Calculated properties

According to LDA, AlGaInP3 (Imm2, no. 44) (under biaxial strain of +3% in the (001) plane) has a calculated bandgap of 0.99 eV.

According to PBE+D4, Tl8C4Te2SeS (R3m, no. 160) (+2% equibiaxial strain in (11-20), other strain components zero) has a calculated bandgap of 0.00 eV.

According to mBJ, Ti2PbCaO6 (I4mm, no. 107) has a calculated bandgap of 2.70 eV.

Experiment gives ZrSiO4 (phase not stated) a band gap of 6.5 eV (approximate). At the HSE06 level, ZrSiO4 (P2, no. 3) shows a calculated bandgap of 6.28 eV.

At the PW91 level, ZnMg3O4 (Pmmm, no. 47) (-3% strain applied along the [100] axis) shows a calculated bandgap of 3.22 eV.

According to PBEsol0, ScGaBN3 (P3m1, no. 156) (at the lattice parameters of GaAlBN3) has a calculated bandgap of 4.46 eV.

At the HSE06@PBE level, In2SeS (P-3m1, no. 164) shows a calculated bandgap of 1.23 eV.

Experiment gives Al2CaS4 (Fddd) a band gap of 4.83 eV (single crystal, 13 K, optical absorption). At the HSE06@PBE level, Al2CaS4 (Fd-3m, no. 227) shows a calculated bandgap of 3.46 eV.

According to PBE, Ge3Si3N8 (P-6, no. 174) (-0.5% strain applied along the [0001] axis) has a calculated bandgap of 3.28 eV.

According to LDA (VWN), Nb2CN (R-3m) has a calculated bandgap of 0.00 eV.

Measurements on TiO2 (anatase, I41/amd) find a band gap of 3.26 eV. According to mBJ, TiO2 (P3221, no. 154) has a calculated bandgap of 4.34 eV.

According to PBE0@PBE, a sheet of Ge2SeTe has a calculated bandgap of 1.44 eV.

At the r2SCAN level, TaPb2FeO6 (Fm-3m, no. 225) (remark: not the ground state) shows a calculated bandgap of 1.27 eV.

At the HSE06@PBE level, CdZnTe2 (P3m1) shows a calculated bandgap of 1.46 eV.

At the r2SCAN level, K2TiMoO6 (P4/mmm) shows a calculated bandgap of 0.00 eV.

In experiments on Lu2O3 (cubic, Ia-3), the band gap is 5.8 eV. According to PBEsol, hexagonal Lu2O3 has a calculated bandgap of 3.76 eV.

At the AM05 level, HfMn3Fe3SiGe5 (P2) (-1.6% biaxial strain in the (100) plane) shows a calculated bandgap of 0.00 eV.

According to HSE06@PBE, NaKGeAs2 (Ima2, no. 46) (-1.5% equibiaxial strain in (001), other strain components zero) has a calculated bandgap of 1.31 eV.

When unstrained Al3Ta (I4/mmm) is measured, the band gap is 0 eV (metallic, no gap). According to SCAN, Al3Ta (I4/mmm, no. 139) (at the lattice parameters of NiAl3) has a calculated bandgap of 0.00 eV.

Experiment gives unstrained BiSI (Pnma) a band gap of 1.63 eV (band-edge photoluminescence peak at room temperature). According to PBEsol+D3(BJ), demicheleite-(I) (BiSI) (Pnma, no. 62) (+3% strain applied along the [010] axis) has a calculated bandgap of 1.51 eV.

According to SCAN, Al2GaInO6 (R3, no. 146) has a calculated bandgap of 3.57 eV.

According to HSE06, Al3InP4 (R3m, no. 160) (under biaxial strain of +1.5% in the (10-10) plane) has a calculated bandgap of 1.76 eV.

Experimentally, TiSrO3 (Pm-3m) has a band gap of 3.2 eV (bulk). According to HSEsol, cubic perovskite TiSrO3 has a calculated bandgap of 3.18 eV.

According to HSE06@PBE, CaBa3Cl8 (Pm-3m, no. 221) has a calculated bandgap of 5.97 eV.

In experiments on unstrained AlLaO3 (perovskite), the band gap is 5.6 eV (d-state bandgap). According to PBEsol, cubic perovskite AlLaO3 (+1.6% equibiaxial strain in (001), other strain components zero) has a calculated bandgap of 3.27 eV.

According to revPBE+D3(BJ), SnSi3O8 (P3m1, no. 156) has a calculated bandgap of 3.07 eV.

According to PBEsol, RuIrCo (P3m1) (+2% uniaxial strain along [11-20]) has a calculated bandgap of 0.00 eV.

According to LAK, LiMnAu2 (Fm-3m) (at 2 GPa) has a calculated bandgap of 0.00 eV.

At the PBE level, SnSiO4 (Cmmm) (at 3 GPa) shows a calculated bandgap of 2.08 eV.

Experiment gives SnSrO3 (Pnma) a band gap of 4.0 eV (approximate value). According to HSE06@PBE, tetragonal SnSrO3 (I4/mcm, no. 140) has a calculated bandgap of 2.98 eV.

When Cd0.25Zn0.75S (alloy, P63mc) is measured, the band gap is 3.2 eV (film, optical absorption). At the HSE06 level, Zn3CdS4 (P3m1, no. 156) (under biaxial strain of +1% in the (0001) plane) shows a calculated bandgap of 2.83 eV.

At the r2SCAN level, WTa5N3 (Cm, no. 8) (under biaxial strain of -2% in the (100) plane) shows a calculated bandgap of 0.00 eV.